Crystal & Space group & Case & Functional & Remark & Result & experimental value \\
\hline
Ga4 S1 Se2 Te1 & P3m1 & Sb_Se (site 1 of 2), 1 out of 8 & PBE+D3(BJ) & - & substitutional energy 1.87 eV & - \\
magnesium zinc chloride (MgZnCl4) & P-4m2 & Au_Mg, 1 out of 4 & r²SCAN+D3(BJ) & - & net spin magnetisation per cell 0.999 Bohr magnetons; largest on-site spin moment 0.450 Bohr magnetons & - \\
gallium niobium oxide (GaNbO4) & C2/m & (001) face, thickness t = 18.9 Å & GGA-PBEsol & - & calculated band gap 3.39 eV & - \\
As2 In3 P1 & P3m1 & - & HSE06 hybrid DFT & - & calculated band gap 0.48 eV & As2 In3 P1 (alloy, F-43m): band gap = 0.7 eV (0 K, transmission edge and photoluminescence) \\
GeSSe & P2/m & sheet, 1 layer & GGA-PBEsol & - & electron work function 5.74 eV & - \\
hafnium tantalum carbide (HfTaC2) & R-3m & (10-10) face, thickness t = 4.6 Å & GGA-PBEsol & - & electron work function 4.35 eV & - \\
rubidium bromide (RbBr) & - & (001) thin film, roughly 10 angstroms thick & GGA-PBEsol & - & electron affinity (EA) 1.57 eV & - \\
(100)-oriented Ge2 Si4 W3 surface & C2/m & thickness t = 11.9 Å & r²SCAN+SOC & doubtful: it includes the strain energy of another functional's geometry & surface energy 2.48 J/m2 & - \\
I5 Se1 Tl6 & Imm2 & two solute atoms far from each other & r²SCAN+rVV10 & doubtful & net spin magnetisation per cell 0.000 Bohr magnetons; largest on-site spin moment 0.000 Bohr magnetons; pair interaction energy E_int (negative values indicate attraction) -0.230 eV & - \\
zirconium nickel germanide (ZrNiGe2) & Pmn2_1 & (100) face, thickness t = 7.8 Å & GGA-PBEsol & - & mean nearest-neighbor separation 2.474 Å; height difference between the highest and lowest nuclei in the film 6.148 Å; shortest interatomic distance d_min 2.323 Å & - \\
(001)-oriented NaCl-type HfC surface & - & thickness t = 9.3 Å & GGA-PBE & - & DOS within ~0.2 eV of E_F 0.153 states/eV per atom & - \\
B1 N1 & - & Si_B in a sheet, 11.1% Si substitution & GGA-PBEsol & - & net spin magnetisation per cell 1 Bohr magnetons; largest on-site spin moment 0.243 Bohr magnetons & - \\
(11-20)-oriented CuPt-ordered In2AsSb surface & - & thickness t = 8.9 Å & GGA-PBE & - & ionization potential 4.71 eV & - \\
As1 I1 Rh1 & P3m1 & ultrathin sheet, 3L & GGA-PBEsol & - & DOS within ~0.2 eV of E_F 0.568 states/eV per atom & - \\
S3 Se1 Sn2 & Cm & - & PET-MAD-S 1.6+D3(BJ) (machine-learned potential) & - & E_form -0.55 eV per atom & - \\
Bi1 Sb1 Sn1 Te4 & R3m & ultrathin sheet, 1 layer thick & DFT-LDA & - & ionization potential 5.25 eV & - \\